PBEsol predicts that WRh3 (Pm-3m, No. 221) has a computed energy gap of 0.0 eV.
r2SCAN+rVV10 predicts that Nb2VAu2 (I4/mmm, No. 139) has a density of states within about 0.4 eV of the Fermi energy of 0.691 states/eV per atom.
HSEsol gives SrCuNiP2 (I-4m2, No. 119) a computed energy gap of 0.0 eV.
HISS gives the (110) Y5ScCu4 surface (P4/mmm, No. 123) (7.3 Å thin film) a density of states within about 0.2 eV of the Fermi energy of 0.865 states/eV per atom.
PBEsol+DMFT predicts that the (010) Pt3Ni4 surface (Immm, No. 71) (3.6 Å thin film) has a largest local d moment surviving at long times in the paramagnet of 0.847 Bohr magnetons, a largest unscreened (instantaneous) d-shell local moment of 1.058 Bohr magnetons and an effective mass enhancement of 3.149.
PET-OMAD-S (machine-learned potential) gives Pb3ZnSTe2Se (Pm) a GH of 12.83 GPa, a Hill Young's modulus EH of 33.57 GPa, a max. Γ phonon freq. (computed cell) of 215.8 cm^-1, an enthalpy of mixing ΔH_mix from the Amm2 end members Pb3ZnSTe3 and Pb3ZnSSe3 of 12.43 meV per atom, a νH of 0.308 and a polycrystalline P-wave velocity of 2.511 km/s.
OFR2 predicts that Se_Al in cubic aluminium phosphide (1/27 substitution) (remark: doubtful) has a computed largest gap near EF of 0.541 eV. Measurements on undoped AlP (sphalerite, F-43m) find a band gap of 2.5 eV (298 K).
HSE06 predicts that the (010) TiNi2CuAl2 surface (Amm2, No. 38) (4.2 Å thin film) (remark: doubtful: it includes the strain energy of another functional's geometry) has a surface energy of 1.6 J/m2.
PBEsol predicts that Te_i^{×} in InGeGaTe3 (P3m1, No. 156) (24-atom supercell, elemental reference states) (remark: doubtful) has an E_f of 2.5 eV.
mBEEF gives the (101) NaAlPo2 surface (I4/mcm, No. 140) (5.3 Å thin film) an EA of 3.0 eV.
r2SCAN predicts that U2SbN2 (I4/mmm, No. 139) has an atomic volume of 19 A^3/atom. Measurements on it find a volume of 18.70 Å³/atom (diffraction).
r2SCAN predicts that F_O (next to 1 Si) in HfTi2SiO8 (P2, No. 3) (1/16 substitution) has a unit cell dimension a of 4.567 Å, a b of 5.424 Å, a c of 4.905 Å, a ⟨dNN⟩ at the dopant site of 1.811 Å and a lattice volume change on a per-atom basis of 1.316 %.
HSEsol predicts that a neutral F vacancy (site 3 of 4) in BaBr2F8 (I-4) (44-atom cell) has a computed ε(lowest unoccupied) − ε(highest occupied) of 2.691 eV, a net spin magnetization integrated over the cell of 1 Bohr magnetons and a maximum site-projected spin moment of 0.460 Bohr magnetons.
r2SCAN predicts that the (110) MgRuCoGe surface (F-43m, No. 216) (18.8 Å thin film) has an avg. NN distance rNN of 2.528 Å, a slab thickness between the outermost nuclei of 17.60 Å and a closest atom–atom distance of 2.436 Å.
r2SCAN+rVV10 gives the (101) surface of CoPt4Ni (P4/mmm) (10.5 Å film) a work function φ of 5.0 eV.
r2SCAN gives SrPtAs (I41md, No. 109) a unit cell dimension a of 4.325 Å, a c of 14.90 Å, a mass per unit volume of 8.527 g/cm3, an avg. NN distance rNN of 2.748 Å and a closest atom–atom distance of 2.484 Å.